Simulation summary

According to GGA-PBE, H3C–Si–NH–Si–H dimers at +1.5% strain has a strain and crowding energy of 0.26 eV per dimer and an ionisation energy of 3.54 eV. At the r²SCAN level, L12 Pt3Sn shows a formation energy of -0.39 eV per atom. Experimentally, it has a formation enthalpy of -200 kJ/mol (give or take 0.022, at 298 K, by direct calorimetry). According to r²SCAN, monoclinic NaSbF4 (P2_1/c) has an electronic permittivity by r2SCAN of 2.46. According to r²SCAN, theta-CuAl2 (I4/mcm) has a volume of 14.4 Å³ per atom. When it is measured, the volume is 14.96 Å³/atom (diffraction). According to our DFT code (PBE), a layer of Pt3Cu on the (111) face of iridium (strain −0.3%, temperature 180 °C) has a d-band centre of -2.56 eV, a lowest exchange energy with the second layer of 0.23 eV, a C-O stretch of atop CO of 2068 cm⁻¹ and a CO coverage of 0.50 ML. At the r²SCAN level, Y2BrF5 (P-3) shows a density of 4.95 g/cm³, an energy above competing phases of 19 meV/atom and a cohesive energy of 5.82 eV/atom. According to our DFT code (PBEsol), Si: the Si(001) surface with 1 C and 2 O added, structure 5297d3 has an energy from the start of -1.55 eV. According to r²SCAN, monoclinic Ag10CdSb(001) (C2/m) has a surface energy of 0.27 J/m². At the r²SCAN level, cubic Zn4P6N12S (I-43m) shows a net magnetic moment of 0.00 μB per atom. According to RPBE, hexagonal Ni2SbTe2(0001) (P6_3/mmc) has an adsorption energy of C by RPBE of 4.83 eV, an adsorption energy of CH3 by RPBE of 1.54 eV and an adsorption energy of C less that of CH3 by RPBE of 3.29 eV. According to r²SCAN, orthorhombic Y2ThCu4 (Immm) has a net magnetic moment of 0.00 μB per atom. According to r2SCAN+rVV10, tetragonal Cs2Pt5GaP2 (P4/mmm) has a formation energy of -0.60 eV per atom. According to r²SCAN, trigonal Li4Cu4P3(0001) (P-3m1) has a surface energy of 0.42 J/m². At the r²SCAN level, orthorhombic RaBaCuSi(001) (Pmmn) shows a work function of 2.28 eV. At the r2SCAN+rVV10 level, trigonal CsCu3O2 (P-3m1) shows a formation energy of -0.81 eV per atom. At the GGA-PBE level, cubic Ni3P(110) (Pm-3m) (non-spin-polarized) shows a surface energy of 1.07 J/m². According to r2SCAN+rVV10, half-Heusler ZrRuSb has a formation energy of -0.65 eV per atom. According to r²SCAN, CoCuZnGa2 (P3m1) has a density of 7.86 g/cm³, a cohesive energy of 3.27 eV/atom and a states at Fermi level of 0.45 per eV per atom. At the r²SCAN level, CsCuO (Cmcm) shows an electronic permittivity by r2SCAN of 3.95. According to r²SCAN, the (100) surface of Dy (Im-3m) has a surface energy of 0.86 J/m². At the GGA-PBEsol level, the In primary knock-on atom in InP shows a pair's relaxation volume of -6.17 Å³. At the r²SCAN level, Cs2ZnO2 (I4/mmm) shows an electronic permittivity by r2SCAN of 3.02. At the r²SCAN level, rhombohedral HfNF (R-3m) shows a net magnetic moment of 0.00 μB per atom. According to r²SCAN, cubic MgPtAs (F-43m) has a net magnetic moment of 0.00 μB per atom. At the r2SCAN+rVV10 level, cubic YPt3S4 (Pm-3n) shows a volume of 18.2 Å³ per atom. At the r2SCAN+rVV10 level, trigonal Sn17GeSe36 (P-3m1) shows a density of 5.80 g/cm³, an energy above competing phases of 10 meV/atom and a cohesive energy of 3.39 eV/atom. According to r2SCAN+rVV10, ThP2 (P21/m) has a formation energy of -1.24 eV per atom. According to r2SCAN+rVV10, tetragonal RhAsO4(110) (I4_1md) has a surface energy of 1.34 J/m². At the r²SCAN level, hexagonal Ta2AlB6 (P6/mmm) shows a formation energy of -0.44 eV per atom. At the r2SCAN+rVV10 level, trigonal ScInTe2(0001) (P-3m1) (same orientation, cut at a different position) shows a surface energy of 0.44 J/m². According to VASP (PBE, initial state), a surface of HO–Si(O)(O)–O–Si–CH3 dimers has a Si 2p shift of the left atom of 1.69 eV and a Si 2p shift of the right atom of 0.37 eV. At the VASP (PBEsol with hybrid band edges) level, 10^19.5 cm⁻³ Ta-doped WS2 from growth at 900 °C and anion share 0.75 shows a log10 of the holes per cm³ of 18.14 and a supersaturation of -0.615 eV.